DFT results

Q: What does PET-OMAD-S (machine-learned potential) give for SnCdSSe (Pmm2, No. 25)?
A: The enthalpy of formation is -0.45 eV atom⁻¹.

Task: estimate the DFT-PBEsol result for ordered Ga0.5Al0.5P0.375As0.625 (Pm, No. 6).
Answer: volume per atom 21.8 Å³ per atom

Q: What does DFT-PBE give for K3Au3Sb2 (R-3m) (+1.5% uniaxial strain along [0001], other dimensions held)?
A: The strain energy is 0.818 meV per atom and the axial stress under uniaxial loading (tensile positive) is 0.554 GPa.

Task: estimate the PET-OMat-S (machine-learned potential) result for NbHfN2 (Imma, No. 74) (at 10 GPa).
Answer: volume per atom 11.0 Å³ per atom

Q: What does SevenNet-l3i5 (machine-learned potential) give for In2Pb3O6 (I4/mmm, No. 139) (remark: without LO-TO splitting)?
A: The highest Γ-point phonon frequency is 549 1/cm.

Task: estimate the SevenNet-l3i5 (machine-learned potential) result for AlCuCaLi (F-43m, No. 216).
Answer: G_H 16.98 GPa, polycrystalline Young's modulus (Hill) 45.63 GPa, elastic stiffness coefficient c11 61.69 GPa, elastic stiffness coefficient c12 42.22 GPa, elastic stiffness coefficient c44 24.63 GPa and Poisson's ratio (Hill) 0.344

Q: What does rev-vdW-DF2 give for Pb3C2Ge (P63mc, No. 186)?
A: The volume per atom is 23.2 Å³ per atom.

Experiment gives Mn3ZnC (Pm-3m) a saturation moment per atom of 0.6 μB (perovskite).
Q: What does PW91 give for Mn3ZnC (Pm-3m)?
A: The net spin moment is 1.13 μB/atom.

Q: What does DFT-PBEsol give for Sn8AuCu (C222, No. 21)?
A: The volume per atom is 24.5 Å³ per atom.

Task: estimate the PBE+D3(BJ) result for NbSe2 (P63/mmc) (on the lattice of NbS2).
Answer: softest optical mode frequency at q = 0 (negative if unstable) 51.45 1/cm

Q: What does SevenNet-0 (machine-learned potential) give for ordered CsI0.5Br0.5 (Fm-3m, No. 225) (+0.8% biaxial strain in the (001) plane)?
A: The strain energy is 0.305 meV per atom and the ⟨σ_∥⟩ (tension positive) is 0.132 GPa.

Q: What does DFT-r2SCAN give for ordered InP0.5As0.5 (P3m1, No. 156)?
A: The theoretical bandgap energy is 0.41 eV.

Task: estimate the PBEsol+D3(BJ) result for In3BP4 (P-43m, No. 215).
Answer: enthalpy of formation -0.03 eV atom⁻¹

Task: estimate the DFT-PBEsol result for orthorhombic tridymite (SiO2) (C2221, No. 20) (-2% biaxial strain in the (001) plane) (remark: doubtful).
Answer: orientationally averaged effective hole mass (harmonic average) 2.401 m0

Task: estimate the DFT-PBE result for NiSi2 (Fm-3m) (-2.4% uniaxial strain along [001]) (remark: without LO-TO splitting).
Answer: highest Γ-point phonon frequency 340 1/cm

Q: What does DFT-PBE give for Fe12Sm2P7 (P-6, No. 174)?
A: The volume per atom is 12.2 Å³ per atom.

Experimentally, CdS (P63mc) has a volume of 25.12 Å³/atom (diffraction).
Task: estimate the DFT-PBE result for greenockite (CdS).
Answer: volume per atom 26.6 Å³ per atom

Q: What does PET-OMat-S (machine-learned potential) give for SiGa (F-43m, No. 216)?
A: The volume per atom is 22.9 Å³ per atom.

Task: estimate the MACE-MPA-0+D3(BJ) (machine-learned potential) result for monoclinic ZrLi2O3 (C2/c, No. 15) (+3% biaxial strain in the (001) plane).
Answer: volume per atom 10.6 Å³ per atom

Task: estimate the optB88-vdW result for ordered HfS0.25Se1.75 (P3m1, No. 156) (+1% biaxial strain in the (0001) plane).
Answer: ⟨σ_∥⟩ (tension positive) 1.377 GPa

Task: estimate the revTPSS result for Ag3Cu3Sn2 (R3m).
Answer: N(E) within ~0.2 eV of E_F 0.239 states/eV per atom

Task: estimate the DFT-PBE result for SnAu2Ni (F-43m, No. 216).
Answer: calculated density 13.56 g cm⁻³, average distance from each atom to its closest neighbor 2.832 Å, a 6.541 Å and average nearest-neighbor distance at the 8-coordinate Ni site 2.832 Å

Q: What does GFN1-xTB (tight binding) give for ordered W0.25Mo0.75Se2 (P-6m2, No. 187) (-0.5% uniaxial strain along [1-100])?
A: The volume per atom is 19.7 Å³ per atom.

Q: What does PET-OMAD-S (machine-learned potential) give for ordered AlP0.25As0.5Sb0.25 (Pmm2, No. 25) (remark: without LO-TO splitting)?
A: The highest Γ-point phonon frequency is 409 1/cm.